tetragonal potassium copper trifluoride (No. 140) by vdW-DF3-opt2 -> formation energy -2.24 eV atom⁻¹
B33 HfPt (Cmcm) by SCAN -> formation energy -1.38 eV atom⁻¹ [measured: formation enthalpy = -226 kJ/mol, or -1.171 eV/atom (experimental value quoted from Gachon et al.)]
crocoite (lead chromate) by r2SCAN+rVV10 -> formation energy -1.80 eV atom⁻¹ [measured: formation enthalpy = -930.9 kJ/mol, or -1.608 eV/atom (298.15 K)]
tetragonal magnesium fluoride by r2SCAN+rVV10 -> formation energy -3.87 eV atom⁻¹ [measured: formation enthalpy = -1124.2 kJ/mol (sellaite, 298.15 K)]
α-magnesium bismuthide by r2SCAN+D3 -> formation energy -0.32 eV atom⁻¹ [measured: formation enthalpy = -36.5 kcal/mol]
perovskite MgNi3C by rev-vdW-DF2 -> formation energy -0.15 eV atom⁻¹
zirconium triiodide (No. 59) by r2SCAN-L -> formation energy -1.08 eV atom⁻¹ [measured: ZrI3 (phase not stated): formation enthalpy = -397.48 kJ/mol, or -1.0299 eV/atom (298 K)]
NaCl-type thorium monosulfide by PET-MAD (a learned potential that was trained on r2SCAN), at its own relaxed structure and not DFT's -> formation energy -2.07 eV atom⁻¹ [measured: formation enthalpy = -399.6 kJ/mol (298 K)]